Simulation summary

[r2SCAN] AlFe5S8 [R-3m]: ΔHf = -0.67 eV atom⁻¹
[r2SCAN] Fe6GeTe4Se4 [C222]: ΔHf = -0.25 eV atom⁻¹
[r2SCAN0] ZrO2 (zirconium oxide) [C2/m]: ΔHf = -3.73 eV atom⁻¹ [measured: ZrO2 (phase not stated): formation enthalpy -1097.5 kJ/mol (single crystal, 298.15 K, combustion calorimetry)]
[r2SCAN] NbZrSc2N4 [P4/mmm]: ΔHf = -1.90 eV atom⁻¹
[r2SCAN] vigezzite (calcium metaniobate): ΔHf = -3.13 eV atom⁻¹ [measured: CaNb2O6 (Pbcn): formation enthalpy -2664 kJ/mol (powder, 298.15 K)]
[r2SCAN+U] NiO2 (nickel(IV) oxide) [Pnma]: ΔHf = -0.64 eV atom⁻¹
[r2SCAN] Cs4ZnGa2SnTe8 [Cc]: ΔHf = -0.86 eV atom⁻¹
[vdW-DF-cx] LiSH (lithium hydrogen sulfide) [P4/nmm]: ΔHf = -0.75 eV atom⁻¹ [measured: LiSH (phase not stated): formation enthalpy -254.4 kJ/mol]
[HSEsol] ScHgCsSe3 [P2_1/m]: ΔHf = -1.30 eV atom⁻¹
[PBEsol] ordered MgHf0.5Zr1.5N3 [C2]: ΔHf = -1.65 eV atom⁻¹
[HSE06] GaN5 [Cm]: ΔHf = 0.59 eV atom⁻¹
[r2SCAN] orthorhombic VCaO3: ΔHf = -3.02 eV atom⁻¹
[r2SCAN+U] K2NiTiO4 [Pca21]: ΔHf = -2.21 eV atom⁻¹
[r2SCAN] Ti4Sc3Ge2N10 [R-3m]: ΔHf = -1.53 eV atom⁻¹
[HSE06] BeP2 (beryllium diphosphide) [I-42d]: ΔHf = -0.29 eV atom⁻¹
[r2SCAN] NiBa4O5 [P4/nmm]: ΔHf = -2.44 eV atom⁻¹
[r2SCAN] BePO2N [Cc]: ΔHf = -2.08 eV atom⁻¹
[r2SCAN] Ag (elemental silver) [I-43d]: ΔHf = 0.03 eV atom⁻¹
[r2SCAN+rVV10] ULi2P2 [P-3m1]: ΔHf = -0.98 eV atom⁻¹
[r2SCAN0] Si3As [C2/m]: ΔHf = -0.04 eV atom⁻¹
[r2SCAN+rVV10] SnPbS2 [Pmn2_1]: ΔHf = -0.58 eV atom⁻¹
[r2SCAN+rVV10] In4Te2S [Pnnm]: ΔHf = -0.42 eV atom⁻¹
[r2SCAN+rVV10] As4S3 [R3m]: ΔHf = -0.12 eV atom⁻¹
[HSE06] Ni2Li2Na2Si17 [I4_1/amd], no spin: ΔHf = -0.06 eV atom⁻¹